DFT results

| Compound | Symmetry | System | Theory | Remark | Result | lab value |
|---|---|---|---|---|---|---|
| AsCs2I6Li | No. 123 | +1% biaxial strain in the (001) plane | PBEsol | - | mean density of states in a window of roughly ±0.2 eV centred on EF 0.368 states/eV per atom; E_strain 0.933 meV per atom; average of the two in-plane principal stresses (tension taken as positive) 0.407 GPa | - |
| germanium monotelluride | No. 186 | - | r²SCAN | doubtful: it includes the strain energy of another functional's geometry | heat of formation 0.13 eV/atom | GeTe (R3m): formation enthalpy = -49.6 kJ/mol (at 298 K) |
| 8H-SiC | P63mc | - | GLLB-SC | - | directionally averaged hole effective mass (harmonic mean) 0.753 m_0 | SiC (alpha, wurtzite, P63mc): hole mass = 1 m_e (300 K) |
| YN | P-6m2 | - | r²SCAN | doubtful: it includes the strain energy of another functional's geometry | heat of formation -1.49 eV/atom | YN (fcc, Fm-3m): formation enthalpy = -71.5 kcal/mol (298 K) |
| Ga3InSSe3 | No. 156 | - | PBE+D3(BJ) | - | V/N 25.0 A^3/atom | - |
| antifluorite magnesium silicide | - | on the lattice of Mg2Ge | PET-OMat-S (machine-learned potential) | without LO-TO splitting | ω_max(Γ) 266 1/cm | unstrained Mg2Si (Fm-3m): highest zone-centre phonon = 266.9 cm⁻¹ (300 K, infrared-active TO mode) |
| wurtzite indium(III) antimonide | - | +1.6% biaxial strain in the (0001) plane, other dimensions held | PBE | - | lowest optical phonon frequency at Γ (imaginary shown as negative) 30.85 1/cm | - |
| hafnium tetrachloride | No. 13 | +2% uniaxial strain along [100] | PBE+D3(BJ) | - | E_strain 0.236 meV per atom; uniaxial stress σ (positive in tension) 0.227 GPa | - |